DFT results

PbNiLuLi in F-43m, cubic, +1.5% (001) biaxial strain by PBEsol (remark: doubtful: the gap is so narrow that the bands may be inverted) → electron effective mass 0.67 m_0
Zr3NbSe5Te3 in P3m1, trigonal by r2SCAN+D3(BJ) → density 5.910 g/cm3, mean NN distance 2.729 Å, unit-cell parameter a 3.719 Å, c 26.84 Å, ⟨dNN⟩ (Zr site, 6-fold coordination) 2.766 Å
Zn3Hg2MgTe6 in Cm, monoclinic by PBEsol → E_f -0.35 eV per atom
Nb2O5 in P-1, at 8 GPa by HSE06+D3 → calculated Eg^dir 3.780 eV, directional harmonic mean hole mass ⟨1/mh*⟩⁻¹ 1.024 m_0 [measured: Nb2O5 (orthorhombic T-phase, Pbam) at ambient pressure: band gap 3.42 eV (powder, UV-vis spectroscopy)]
PtMnBa2N in P4/mmm, tetragonal, at p = 4 GPa by LDA (remark: doubtful: differences from other cells or methods may come from unequal k-meshes, smearings or other settings) → highest spin moment of any atom 3.304 μ_B
Zr3InN2 in P63/mmc by LDA (VWN) → DOS near EF (about ±0.4 eV) 0.499 states/eV per atom
ordered GeSe0.25Te0.75 in Pm, monoclinic, ε = +1.6% along [100], all other strain components zero by LDA → calculated Eg^dir 0.291 eV
CoTi3Hf3Sb2 in P-62m, hexagonal by PBEsol → minimum optical phonon frequency ω_min at the Γ point (imaginary modes negative) 89.55 cm^-1
AlCu4Ni2 in R3m, rhombohedral, -0.8% (0001) biaxial strain by EAM (force field) → E_strained − E_unstrained 1.092 meV per atom, half-trace of the in-plane stress tensor (compression negative) -1.856 GPa
chi-Co3W, +2.4% (0001) biaxial strain by PET-OMat-S (machine-learned potential) → average volume per atom 11.9 Å³ per atom [measured: unstrained Co3W (P63/mmc): volume 11.69 Å³/atom (diffraction)]
ordered VSnS3.5Se0.5 in P3m1, trigonal, fixed Nb2Sn2S7Se cell by PBEsol+SOC → highest spin moment of any atom 1.155 μ_B, maximum magnitude of the site-projected orbital moment 0.015 μ_B
MoRu3Ni2 in Amm2, +2% uniaxial strain along [100], other dimensions held by r2SCAN → DOS near EF (about ±0.2 eV) 1.035 states/eV per atom, E_strained − E_unstrained 8.045 meV per atom, applied uniaxial stress (σ > 0 for tension) 9.695 GPa